First-principles data

HSE06 run on mawsonite Cu₆Fe₂SnS₈ finished: calculated min. direct gap = 1.20 eV
r2SCANh run on ZnSc₂Se₄ (Pnma, #62) finished: calculated min. direct gap = 2.11 eV, calculated band gap with SOC = 1.97 eV, D_calc = 4.71 g cm⁻³, E_hull (compound itself excluded from the hull) = 35 meV/atom [experiment: ZnSc2Se4 (Fd-3m): band gap 1.33 eV (powder, band-to-band photoluminescence peak)]
HSE06 run on CuGaCl₄ (I4̄, #82) finished: calculated min. direct gap = 3.93 eV, D_calc = 2.70 g cm⁻³, E_hull (compound itself excluded from the hull) = -46 meV/atom
HSE06 run on CdBe₃Se₄ (Pna2₁, #33) finished: calculated min. direct gap = 3.70 eV
HSE06 run on RbReO₄ (Pbcn, #60) finished: calculated min. direct gap = 5.82 eV
HSEsol run on Mg₂₄IrN₁₅ (R3̄, #148) finished: calculated min. direct gap = 2.23 eV, calculated band gap with SOC = 1.96 eV, D_calc = 3.27 g cm⁻³, E_hull (compound itself excluded from the hull) = 111 meV/atom
HSE06 run on InAl₂Sb₃ (Cmc2₁, #36) finished: calculated min. direct gap = 1.32 eV
HSE06 run on LiBaAgTe₂ (I4̄m2, #119) finished: calculated min. direct gap = 1.50 eV, calculated band gap with SOC = 1.33 eV
r2SCANh run on BaPb₂Hf₂S₇ (Cmc2₁, #36) finished: calculated min. direct gap = 2.00 eV, D_calc = 6.16 g cm⁻³, E_hull (compound itself excluded from the hull) = 37 meV/atom
HSE06 run on Na3Zn2SbO6 (C2/m) finished: calculated min. direct gap = 4.12 eV, calculated band gap with SOC = 3.99 eV
PBE0 run on CuInS₂ (C222, #21) finished: calculated min. direct gap = 1.92 eV, D_calc = 4.69 g cm⁻³, E_hull (compound itself excluded from the hull) = -80 meV/atom [experiment: CuInS2 (chalcopyrite, I-42d): band gap 1.5 eV, density 4.75 g/cm³]
HSE06 run on Cu₃Ga₂IrO₆ (C2/m, #12) finished: calculated min. direct gap = 2.81 eV
HSE06 run on beta-SiC finished: calculated min. direct gap = 5.72 eV, D_calc = 3.24 g cm⁻³, E_hull (compound itself excluded from the hull) = -275 meV/atom [experiment: smallest direct gap 6.0 eV (cubic, 300 K), density 3.19 g/cm³ (β, single crystal, whisker)]
HSE06+D3 run on CaSc2Se4 (R-3m) finished: calculated min. direct gap = 2.98 eV, calculated band gap with SOC = 1.95 eV, D_calc = 4.53 g cm⁻³, E_hull (compound itself excluded from the hull) = 75 meV/atom
HSE06 run on MgZnGaS₃Cl (P2/c, #13) finished: calculated min. direct gap = 3.91 eV, D_calc = 3.09 g cm⁻³, E_hull (compound itself excluded from the hull) = 35 meV/atom
HSE06 run on V₂O₅ (P4/n, #85) finished: calculated min. direct gap = 2.56 eV [experiment: V2O5 (Pmmn): smallest direct gap 2.3 eV (powder, diffuse reflectance)]
HSE06 run on Li₃TaO₄ (I4̄3m, #217) finished: calculated min. direct gap = 6.14 eV, D_calc = 5.94 g cm⁻³, E_hull (compound itself excluded from the hull) = -19 meV/atom [experiment: Li3TaO4 (alloy, Fm-3m): smallest direct gap 4.95 eV (diffuse reflectance)]
HSE06 run on KV₂Mo₂O₈(AsO₄) (P1, #1) finished: calculated min. direct gap = 2.75 eV, calculated band gap with SOC = 2.72 eV
HSE06 run on Sr₂LaSb₃O₁₁ (Pn3̄, #201) finished: calculated min. direct gap = 0.86 eV
HSE06 run on Mg₃Ge₂O₅(OH)₄ (P31m, #157) finished: calculated min. direct gap = 4.82 eV, calculated band gap with SOC = 4.81 eV
HSE06 run on BaPbTe₂ (R3̄m, #166) finished: calculated min. direct gap = 2.23 eV, calculated band gap with SOC = 1.42 eV
HSE06 run on GeH₂TeO₆ (P1, #1) finished: calculated min. direct gap = 4.20 eV
HSE06 run on InIr3Te2S3 (P212121) finished: calculated min. direct gap = 0.92 eV
HSE06 run on Sn₃Sb₂Te₃ (R3m, #160) finished: calculated min. direct gap = 0.48 eV
HSE06 run on ZnS₂ (Pnnm, #58) finished: calculated min. direct gap = 2.30 eV, D_calc = 3.95 g cm⁻³, E_hull (compound itself excluded from the hull) = 193 meV/atom
r2SCAN+rVV10 run on CO₂ (Pa3̄, #205) finished: calculated min. direct gap = 7.51 eV
PBEsol run on Ta₂Ir₂AlSb (I4̄2d, #122) finished: calculated min. direct gap = 0.54 eV
HSE06 run on ScPaS₄ (C2/m, #12) finished: calculated min. direct gap = 2.35 eV, calculated band gap with SOC = 2.24 eV
HSE06 run on Cd₃TeSeS (P3m1, #156) finished: calculated min. direct gap = 0.87 eV, calculated band gap with SOC = 0.57 eV
HSE06 run on RbLi₂Bi₃Se₃S₃ (C2/m, #12) finished: calculated min. direct gap = 2.18 eV, calculated band gap with SOC = 1.25 eV
HSE06 run on RbKCuP (Pbcm, #57) finished: calculated min. direct gap = 1.92 eV, calculated band gap with SOC = 1.92 eV
HSE06 run on K₂ZnSe₂ (Ibam, #72) finished: calculated min. direct gap = 3.30 eV, calculated band gap with SOC = 3.18 eV [experiment: band gap 3.4 eV (powder, diffuse reflectance)]